First-principles data

SnPbAg$_2$S$_4$ in C2/m, #12 by PET-OMat-S (machine-learned potential) -> minimum optical phonon frequency ω$_{min}$ at the Γ point (imaginary modes negative) 57.24 cm^-1
Bi$_2$AlTl in P4/mmm, #123 by PBE -> mean atomic volume 28.8 Å³ per atom
VCuNaN$_2$ in P$\bar{4}$m2, #115 by PET-OMat-S (machine-learned potential) -> G$_{VRH}$ 33.22 GPa, Young's modulus E in the Hill approximation 87.23 GPa, C$_{11}$ 172.8 GPa, C$_{12}$ 94.76 GPa, C$_{13}$ 28.62 GPa, C$_{33}$ 102.5 GPa
Hf$_3$Ta$_5$C$_8$ in R$\bar{3}$m, #166 by MACE-MPA-0 (machine-learned potential) -> G$_{VRH}$ 228.3 GPa, Young's modulus E in the Hill approximation 562.4 GPa, C$_{11}$ 638.0 GPa, C$_{12}$ 188.7 GPa, C$_{13}$ 212.9 GPa, C$_{33}$ 639.4 GPa
rhombohedral BTO in R3m, #160, [0001] axis strained uniaxially by -0.5% by vdW-DF-cx -> strain energy E$_s$ 0.237 meV/atom, axial stress under uniaxial loading (tensile positive) -1.268 GPa
SnGe in P6$_3$mc, #186 by PET-MAD-S 1.6 (machine-learned potential) -> mean atomic volume 29.1 Å³ per atom
8H-silicon carbide in P6$_3$mc, #186, +2% (0001) biaxial strain by PBEsol -> strain component in the direction normal to (0001) -0.412 %
cubic perovskite cesium magnesium fluoride, [111] axis strained uniaxially by -1.5% by PBE+D3(BJ) -> hole conductivity effective mass (directional harmonic mean) 1.292 m₀, strain energy E$_s$ 1.540 meV/atom, axial stress under uniaxial loading (tensile positive) -1.886 GPa
ZnSiN2 in P-6m2 by PBE+D3(BJ) -> mean atomic volume 11.5 Å³ per atom
MoWO$_4$ in P$\bar{6}$m2, #187, 4 GPa by GW (G0W0 from PBE) -> computed E$_{gap}$ 1.18 eV
Sn$_2$GeSiO$_8$ in Pmmm, #47, [100] axis strained uniaxially by -1.6% by PBE -> maximum distance from Si to its first-shell neighbors 1.986 angstrom, average Poisson strain 0.613 %
Al3Ga3N4As2 in P3m1, +0.8% biaxial strain in the (0001) plane by PBEsol -> mean atomic volume 14.3 Å³ per atom
SnGeSi$_{14}$ in P$\bar{4}$2m, #111 by MACE-MPA-0 (machine-learned potential) (remark: without LO-TO splitting) -> top zone-centre optical mode 421 cm^-1
rock-salt tantalum monocarbide in Fm$\bar{3}$m, #225 by AM05 -> mean atomic volume 10.9 Å³ per atom; vs expt.: volume = 11.04 Å³/atom (diffraction)
Ga3Sc2AlPN5 in P3, +4.5% biaxial strain in the (11-20) plane by PBE -> computed E$_{gap}$ 2.01 eV
Cu$_2$MoTi in P4mm, #99 by r2SCAN (remark: doubtful: it includes the strain energy of another functional's geometry) -> formation enthalpy 0.12 eV per atom
VWTe$_4$, 2D sheet, cell parameters taken from WMoTe$_4$ by PBEsol -> density of states within about 0.2 eV of the Fermi energy 0.636 states/eV per atom
SnSiO$_4$ in C2, #5, 12 GPa by HSE06@PBE -> computed E$_{gap}$ 3.69 eV
Al$_3$NAsSb in P3m1, #156 by LDA (remark: doubtful: the cell is unstable against strain in DFT) -> bulk modulus B$_0$ 71 GPa
Ta$_2$Sr$_3$S$_7$ in C2/m, #12, 1 GPa by r2SCAN+rVV10 (remark: doubtful) -> density of states within about 0.4 eV of the Fermi energy 0.230 states/eV per atom
titanium monoselenide (TiSe) in Pnma, #62 by PBEsol -> mean atomic volume 16.9 Å³ per atom; vs expt.: volume = 17.56 Å³/atom (diffraction)
β-cesium chromium trichloride by PBEsol (remark: not the ground state) -> cell parameter a 12.42 angstrom, cell length b 7.117 angstrom, unit-cell parameter c 6.119 angstrom, density ρ 3.579 g/cm^3, mean nearest-neighbour distance 2.614 angstrom, conventional unit-cell parameter β 91.22 °
tetragonal Pb$_2$CsCl$_5$, 1 GPa by PBEsol -> volume change -5.330 %
Al$_2$PAs in Cm, #8 by PBE+SOC -> hole conductivity effective mass (directional harmonic mean) 0.324 m₀